We ran B3LYP on YInSiGeO7 [P1] and found that its calculated minimum direct band gap is 5.110 eV. We ran GFN1-xTB (tight binding) on willemite-II Si3N4 (at a pressure of 8 GPa) and found that its calculated minimum direct band gap is 4.991 eV. Measurements on Si3N4 (cubic spinel, Fd-3m) at ambient pressure find a band gap of 4.8 eV (powder, soft X-ray absorption and emission spectroscopy). We ran PBE on zincblende CuCl [F-43m] (+0.75% equibiaxial strain in (110)) and found that its calculated minimum direct band gap is 0.502 eV. In experiments on unstrained CuCl (zincblende, F-43m), the band gap is 3.4 eV. We ran r²SCAN on Be2C [Fm-3m] and found that its calculated minimum direct band gap is 4.617 eV. When FeSi-type RuSi [P2_13] is calculated with PBEsol0 (remark: doubtful: the step to a band edge, which was taken from another method's bands, may not hold here), the calculated minimum direct band gap is 1.436 eV. Measurements on RuSi (P213) find a band gap of 0.26 eV (electrical transport). When LiC [Immm] ((010)-plane biaxial strain: +3%, cell clamped out of plane) is calculated with GLLB-SC, the calculated minimum direct band gap is 5.960 eV. We ran PBE0 on ordered Ga0.6Al0.4N [I-4m2] and found that its calculated minimum direct band gap is 4.282 eV. Experimentally, Ga0.6Al0.4N (alloy, wurtzite, P63mc) has a band gap of 4.22 eV (film, 295 K, optical transmission). When Sc3TaO7 [C222_1] ((010)-plane biaxial strain: +1.6%, cell clamped out of plane) is calculated with mBJ, the calculated minimum direct band gap is 4.563 eV. When ordered Sc0.5In0.5N [P4/mmm] is calculated with HSE06, the calculated minimum direct band gap is 2.116 eV. When ordered Si0.5Ge2.5N4 [Cc] (-0.8% equibiaxial strain in (001)) is calculated with HSE06, the calculated minimum direct band gap is 4.490 eV. We ran PBEsol on TlBiO3 [Pbcm] (on the lattice of TlVO3) and found that its calculated minimum direct band gap is 0.740 eV. When PbGe2SiS5 [Cm] is calculated with HSE06@PBE, the calculated minimum direct band gap is 1.784 eV. We ran GW (G0W0 from PBE) on LiNbCl6 [R-3] and found that its calculated minimum direct band gap is 4.012 eV. We ran HSE06 on Ti3SiO8 [R-3] (at the lattice parameters of Sn3SiO8) and found that its calculated minimum direct band gap is 3.165 eV. We ran HSE06@PBE on Hf2ZrS6 [R-3] (+2% biaxial strain in the (0001) plane) and found that its calculated minimum direct band gap is 2.605 eV. We ran r²SCAN on beta-quartz SiO2 (uniaxial strain ∥ [1-100]: +1.5%) and found that its calculated minimum direct band gap is 6.349 eV. In the lab, unstrained SiO2 (P42/mnm) shows an optical gap of 8.75 eV (single crystal, 290 K, optical absorption threshold).